DFT results

Compound; Symmetry; System; Functional; Remark; Result; measured
rhombohedral CsSbCl6; R-3, rhombohedral; (0001) in-plane biaxial strain of -1.2%; r²SCAN+D3(BJ)-ATM; -; "E_strained − E_unstrained 0.770 meV/atom; mean in-plane stress (negative in compression) -0.372 GPa"; -
Zr4CN; Cmmm; +2% biaxial strain in the (010) plane; HSE06; -; calculated E_gap 0.00 eV; -
Cs2KIrO6; Fm-3m; -; r²SCAN; -; CBM effective mass 1.21 m_e; -
monoclinic SnPb2MgSe4; C2/m, monoclinic; -; HISS+SOC; -; calculated min. direct gap 0.715 eV; -
orthorhombic WVP2; Pmc21, orthorhombic; -; r²SCAN; -; V/N 13.9 Å^3/atom; -
Pb6SiO8; F-43m; -; MACE-MPA-0 (machine-learned potential); -; "shear modulus (VRH average) 16.99 GPa; Young's modulus (Voigt–Reuss–Hill average) 43.40 GPa; C11 48.46 GPa; C12 24.49 GPa; C44 21.46 GPa; VRH Poisson's ratio 0.277"; -
orthorhombic Zn2LiNaK2Te4; C222, orthorhombic; -; HISS; -; calculated E_gap 2.43 eV; -
ZrScRh10; C2/m; -; r²SCAN+SOC; -; V/N 14.6 Å^3/atom; -
tetragonal Ti3HfP2; I4mm, tetragonal; -; PET-OMAD-S (machine-learned potential); -; "shear modulus (VRH average) 76.13 GPa; Young's modulus (Voigt–Reuss–Hill average) 195.6 GPa; C11 211.1 GPa; C12 141.3 GPa; C13 89.11 GPa; C33 301.8 GPa"; -
cubic TaTi3C; Pm-3m, cubic; -; LDA+U; -; V/N 14.9 Å^3/atom; -
orthorhombic PtNb4; Fmmm, orthorhombic; -; LDA; -; calculated E_gap 0.00 eV; -
tetragonal Si5C3Ge2; I-4m2, tetragonal; (001) in-plane biaxial strain of -0.8%; GGA-PBEsol; -; (001) out-of-plane strain 0.764 %; -
tetragonal Cu2Zr3; I4/mmm, tetragonal; -; rVV10; -; calculated E_gap 0.00 eV; -
monoclinic AgKO2; C2/c, monoclinic; (001) in-plane biaxial strain of +1.5%; r²SCAN+D4; -; V/N 19.8 Å^3/atom; -
monoclinic Au2BeI3Br; Cm, monoclinic; -; r²SCAN; doubtful: this method may have relaxed the cell to another structure than the given one; average high-frequency dielectric constant 4.736; -
trigonal Ga2BP3; P3m1, trigonal; -; LDA (VWN); -; CBM effective mass 0.38 m_e; -
tetragonal Ca3Sr2K; P4/mmm, tetragonal; -; r²SCAN; -; formation energy from the elements 0.08 eV/atom; -
cubic Zn2AuHf; F-43m, cubic; -; MACE-MPA-0 (machine-learned potential); -; V/N 17.0 Å^3/atom; -
Al3N2As; P63mc; -; PET-OMAD-S (machine-learned potential); -; "shear modulus (VRH average) 49.64 GPa; Young's modulus (Voigt–Reuss–Hill average) 131.4 GPa; C11 175.5 GPa; C12 92.35 GPa; C13 86.16 GPa; C33 248.0 GPa"; -
tetragonal FeW5; P4/mmm, tetragonal; -; LDA; -; formation energy from the elements 0.09 eV/atom; -
tetragonal Cu2LiY3; P4/mmm, tetragonal; -; PET-MAD-S 1.6 (machine-learned potential); -; "shear modulus (VRH average) 27.18 GPa; Young's modulus (Voigt–Reuss–Hill average) 68.58 GPa; C11 94.75 GPa; C12 35.18 GPa; C13 29.57 GPa; C33 63.38 GPa"; -
cubic MoLaRa2O6; Fm-3m, cubic; (001) in-plane biaxial strain of -1.5%; r²SCAN; -; "calculated density 8.081 g/cm³; average distance from each atom to its closest neighbor 2.210 angstrom; shortest O–neighbor distance in the first coordination shell 1.947 angstrom; maximum first-shell bond length around oxygen 1.980 angstrom; (001) out-of-plane strain 0.912 %"; -
Rb3AsSe4; I-43m; -; PET-OMAD-S (machine-learned potential); -; V/N 34.1 Å^3/atom; -
tetragonal Al3InP2Sb2; P-4m2, tetragonal; -; mBEEF; -; orientationally averaged effective hole mass (harmonic average) 0.249 m_e; -
trigonal AlW2RuN4; P3m1, trigonal; -; r²SCAN+SOC; -; V/N 11.4 Å^3/atom; -
orthorhombic Ga2Se3; -; -; GGA-PBEsol; -; V/N 24.4 Å^3/atom; Ga2Se3 (Cc): volume 24.56 Å³/atom (diffraction)
tetragonal CuIrMg4; I422, tetragonal; 7.5 GPa; GGA-PBEsol; -; density of states N(E) averaged over approximately E_F ± 0.2 eV 0.214 states/eV per atom; -
cubic PdRb2H6; Fm-3m, cubic; uniaxially strained by +1.6% along [110], zero transverse strain; GGA-PBEsol; -; "frequency of the lowest Γ-point optical mode (negative values denote imaginary frequencies) 71.86 cm⁻¹; average high-frequency dielectric constant 2.826; polarization-averaged long-wavelength refractive index 1.681"; -
LuZnGa3; I4mm; -; r²SCAN; -; "density of states N(E) averaged over approximately E_F ± 0.2 eV 0.206 states/eV per atom; unscreened plasma energy averaged over polarisation directions 4.711 eV; unscreened plasma energy in the basal plane 5.289 eV; directionally averaged resistivity–mean free path product 20.23 10⁻¹⁶ Ω m²; resistivity–mean free path product in the basal plane 16.87 10⁻¹⁶ Ω m²; product of resistivity and electron mean free path along the c direction 33.66 10⁻¹⁶ Ω m²"; -
FeMo2Mn; F-43m; -; GGA-PBEsol; -; bulk modulus B_0 244 GPa; -
monoclinic Zr2Cu; C2/m, monoclinic; -; EAM (force field); -; frequency of the lowest Γ-point optical mode (negative values denote imaginary frequencies) 64.59 cm⁻¹; -
monoclinic SnSi4Ge2C; Cm, monoclinic; (001) in-plane biaxial strain of -3%; GGA-PBEsol; doubtful; frequency of the lowest Γ-point optical mode (negative values denote imaginary frequencies) 49.63 cm⁻¹; -